Simulation summary

In experiments on Ni (Fm-3m), the Debye temperature is 450 K (face-centered cubic, calorimetric, low-temperature specific heat). Ni was studied in DFT (PBE), where its θ$_{D}$ from elastic constants equals 493.9 K.

Measurements on Sn (I41/amd) at ambient pressure find a Debye temperature of 200 K (compiled low-temperature limit). Within DFT (PBE), Sn (space group #71) (under 1 GPa) is found to have a θ$_{D}$ from elastic constants of 110.1 K.

Within DFT (PBE), N-melilite La$_{2}$N$_{4}$O$_{3}$Si$_{3}$ is found to have a θ$_{D}$ from elastic constants of 571.6 K.

InScN2 (space group I-42d) was studied in PET-MAD-S 1.6 (machine-learned potential), where its θ$_{D}$ from elastic constants equals 415.4 K.

Within DFT (PBEsol), AgMo$_{3}$PtW$_{3}$ (space group #47) is found to have a θ$_{D}$ from elastic constants of 373.1 K.

Within DFT (PBEsol), Ba$_{2}$NbO$_{6}$Ti (space group #123) is found to have a θ$_{D}$ from elastic constants of 577.4 K.

AlGaN$_{2}$ (space group #156) was studied in DFT (PBEsol), where its θ$_{D}$ from elastic constants equals 727.8 K.

Within DFT (PBE), InNaS (space group #123) is found to have a θ$_{D}$ from elastic constants of 217.3 K.